r2SCAN+rVV10 run on BaCaNI (space group #166) finished: volume = 26 Å³ per atom
r2SCAN+rVV10 run on Sc3RhO6 (space group R3) finished: volume = 11 Å³ per atom
r2SCAN run on Li₂MgIr (space group #215) finished: volume = 15 Å³ per atom
r2SCAN run on Li₃In₂Pb (space group #164) finished: volume = 20 Å³ per atom
r2SCAN+rVV10 run on Cd(OH)Br (space group #14) finished: volume = 18 Å³ per atom
r2SCAN+rVV10 run on KTiO₂F (space group #51) finished: volume = 12 Å³ per atom
HSE06 run on clinocervantite (SbO₂) finished: volume = 13 Å³ per atom [experiment: volume 12.66 Å³/atom (diffraction)]
r2SCAN+rVV10 run on KLiO (space group #64) finished: volume = 14 Å³ per atom
r2SCAN run on Rb₃TeO₄F (space group #215) finished: volume = 23 Å³ per atom
r2SCAN run on Rh₂CdTe (space group #225) finished: volume = 17 Å³ per atom
r2SCAN run on NiHfTe2 (space group P3m1) finished: volume = 27 Å³ per atom
r2SCAN+rVV10 run on Lu₄ReTe₂ (space group #123) finished: volume = 25 Å³ per atom
r2SCAN+D4 run on HfTe3 (space group P21/m) finished: volume = 29 Å³ per atom
r2SCAN+rVV10 run on SrTa2Cl12 (space group I-42d), no spin finished: volume = 32 Å³ per atom
r2SCAN run on Tl₂SeS₂ (space group #44) finished: volume = 28 Å³ per atom
r2SCAN run on MgZn₃S₄ (space group #215) finished: volume = 20 Å³ per atom
r2SCAN+rVV10 run on Hg₂AsF₃ (space group #166) finished: volume = 23 Å³ per atom
HSE06 run on LiHF₂ (space group #58) finished: volume = 8 Å³ per atom
r2SCAN+rVV10 run on KMgHg₂P (space group #129) finished: volume = 25 Å³ per atom
r2SCAN run on KBe₂P₂ (space group #139) finished: volume = 17 Å³ per atom
r2SCAN+rVV10 run on Al₂TeO₆ (space group #149) finished: volume = 10 Å³ per atom
r2SCAN run on RbNaP₃ (space group #69) finished: volume = 27 Å³ per atom
HSE06+D3 run on BiInTeSe2 (space group P63mc), no spin finished: volume = 27 Å³ per atom
r2SCAN run on RbPdTlP2 (space group Cmcm) finished: volume = 27 Å³ per atom